DFT results

PBEsol run on Ga₂BAlN₃Sb (Pm, no. 6) finished: volume per atom = 12.9 Å^3/atom
r2SCAN run on ordered In₀.₂₅Al₀.₅Ga₀.₂₅As₀.₅Sb₀.₅ (Pm, no. 6) finished: a = 6.981 Å, unit-cell edge length b = 4.259 Å, length of lattice vector c = 7.346 Å, density = 4.805 g/cm³, avg. NN distance rNN = 2.538 Å, interaxial angle β in the conventional cell = 90.06 deg
HSE06 run on strontium lead telluride Sr₃PbTe₄ (P4/mmm, no. 123) finished: calculated min. direct gap = 1.848 eV, hole effective mass (harmonic mean over directions) = 0.231 m0
PBEsol+U+SOC run on NiSiO₃ (nickel metasilicate) (R3̄, no. 148), -0.75% strain applied along the [0001] axis finished: net spin moment = 0.40 μ_B/atom
PBEsol run on rubidium calcium magnesium arsenide Rb₂CaMgAs₂ (P4̄m2, no. 115) finished: volume per atom = 30.9 Å^3/atom
PET-MAD-S 1.6 (machine-learned potential) run on YGaO3 (R32) finished: isotropic shear modulus μ (Hill approximation) = 71.00 GPa, Hill-averaged Young's modulus = 187.4 GPa, elastic tensor component C11 = 300.4 GPa, elastic tensor component C12 = 145.4 GPa, elastic tensor component C13 = 116.2 GPa, elastic tensor component C33 = 227.0 GPa
vdW-DF3-opt1 run on 1T-tantalum(IV) sulfide, +3.6% strain applied along the [112̄0] axis finished: volume per atom = 19.2 Å^3/atom [experiment: unstrained TaS2 (Fmm2): volume = 35.06 Å³/atom (diffraction)]
MACE-MPA-0 (machine-learned potential) run on ZrLiAg intermetallic (P4/nmm, no. 129) finished: formation energy from the elements = -0.04 eV per atom
PET-OMat-S (machine-learned potential) run on Ta₂V₃Cu intermetallic (R3̄m, no. 166) finished: compression modulus = 172 GPa
MACE-MPA-0 (machine-learned potential) run on ordered Cs₀.₅K₀.₅AgO₂ (C2, no. 5) finished: transverse acoustic velocity vT in polycrystalline form = 1.546 km/s, θD^el = 178.1 K
SCAN+rVV10 run on ordered Ga₀.₈Al₀.₂N (R3m, no. 160) finished: electron effective mass = 0.19 m0
r2SCAN run on Ag₂Au₃Zn intermetallic (P4/mmm, no. 123) (remark: without LO-TO splitting) finished: highest optical phonon frequency at Γ = 171 1/cm
optB88-vdW run on ZrNb2Se4Te2 (P3m1) finished: volume per atom = 25.6 Å^3/atom
HSE06 run on cesium potassium silver antimonide Cs₃K₂AgSb₂ (R3̄m, no. 166), -4.5% (0001) biaxial strain finished: lowest optical phonon frequency at Γ (imaginary shown as negative) = 41.82 1/cm
PBEsol run on cubic diamond (carbon), -1% strain applied along the [110] axis finished: strain energy = 2.652 meV/atom, uniaxial stress (tension positive) = -12.02 GPa
LDA run on InAl2P2N (I-4m2) finished: electron effective mass = 0.09 m0